Simulation summary

At the r²SCAN level, Sr2CuNiN2 (space group P2_1/c, no. 14) shows a magnetic moment of 0.17 μB per atom. According to r²SCAN, Cs2AgAlF6 (space group Fm-3m, no. 225) has an electronic contribution to the dielectric constant from r2SCAN of 2.43. At the r²SCAN level, the (001) surface of Pd4InSi (space group Pnma) shows a specific surface energy of 1.30 J/m2. At the r2SCAN+rVV10 level, a (111) slab of AsSe2 (space group C2, no. 5) (remark: may be polar) shows a specific surface energy of 0.39 J/m2. According to HSE06, SrAgP (space group P6_3/mmc, no. 194) has a calculated band gap of 0.89 eV. At the r²SCAN level, a (11-28) slab of BaGdPd2P2 (space group P6_3/mmc, no. 194) shows a specific surface energy of 0.99 J/m2. At the r²SCAN level, FePd6Bi (space group Fm-3m, no. 225) shows a theoretical density of 11.87 g/cm3, a decomposition energy ΔE_d (compound minus competing phases) of 41 meV atom⁻¹, a cohesive energy of 4.10 eV atom⁻¹ and a total DOS at the Fermi energy of 0.18 per eV per atom. At the r²SCAN level, a (010) slab of Li2BiTe3 (space group P-1, no. 2) shows a specific surface energy of 0.25 J/m2. According to HSE06, BaAl2Te2Se2 (space group Cccm, no. 66) has a calculated band gap of 2.91 eV. At the HSE06 level, monoclinic LiMnO2 (space group C2/m) shows a heat of formation of -2.04 eV atom⁻¹. Experiment gives LiMnO2 (Pmmn) a formation enthalpy of -839.4 kJ/mol (powder, 300 K). According to r2SCAN+U, NaMnIO6 (space group P312) (remark: the magnetic order is undecided) has a largest atomic magnetic moment of 2.62 μB, a μ_0M of 0.31 T and an E(lowest non-FM order) − E(FM) of 0.0 meV per magnetic atom. At the r²SCAN level, half-Heusler LiMgAs shows a heat of formation of -0.57 eV atom⁻¹. At the G0W0 with spin-orbit coupling level, SbAsSe3 (space group Pnma) shows a calculated band gap of 0.93 eV. According to HSE06, TlZnF3 (space group Pm-3m) has a calculated min. direct gap of 5.22 eV. At the r²SCAN level, YCo3GeB (space group P6/mmm, no. 191) shows a bulk modulus B_0 of 181 GPa. According to r²SCAN, MgSO4 (magnesium sulfate) (space group Cmcm, no. 63) has a volume of 11.0 A^3/atom. Measurements on it find a volume of 10.96 Å³/atom (4 K, diffraction).